Zr₃ZnC (Pm3̄m); DFT-PBEsol; mean atomic volume: 17.9 Å³ per atom
MoZn₂ (Fd3̄m); DFT-r2SCAN; mean atomic volume: 13.7 Å³ per atom
NbSeS3 (P1); r2SCAN+rVV10; mean atomic volume: 22.5 Å³ per atom
AgCuO₂ (C2/m); DFT-PBEsol; mean atomic volume: 11.9 Å³ per atom [experiment: AgCuO2 (R-3m): volume = 12.39 Å³/atom (diffraction)]
LiZn₂BO₄ (Pmc2₁); DFT-r2SCAN; mean atomic volume: 9.5 Å³ per atom
Ra₂SrHf₃O₉ (P2₁/c); DFT-r2SCAN; mean atomic volume: 14.6 Å³ per atom
CaGe₂As₂ (R3̄m); DFT-r2SCAN; mean atomic volume: 22.5 Å³ per atom
NbTeI (R3m); r2SCAN+rVV10; mean atomic volume: 27.8 Å³ per atom
CrO₃ (Cmcm); r2SCAN+rVV10; mean atomic volume: 14.2 Å³ per atom [experiment: CrO3 (Ama2): volume = 14.71 Å³/atom (diffraction)]
Sc₂PtCd (Fm3̄m); DFT-r2SCAN; mean atomic volume: 19.4 Å³ per atom
MoAg₄Zn₅ (P4/mmm); DFT-r2SCAN; mean atomic volume: 15.3 Å³ per atom
NbPd (P4/mmm); DFT-r2SCAN; mean atomic volume: 16.1 Å³ per atom
Lu₂BiO₂ (I4/mmm); r2SCAN+rVV10; mean atomic volume: 18.7 Å³ per atom
CaP (Fm-3m); DFT-PBEsol; mean atomic volume: 23.9 Å³ per atom
scheelite-type ZrGeO₄; r2SCAN+rVV10; mean atomic volume: 10.4 Å³ per atom [experiment: volume = 10.41 Å³/atom (diffraction)]
NaMg₂Pd₂Pt (Cmmm); DFT-r2SCAN; mean atomic volume: 18.9 Å³ per atom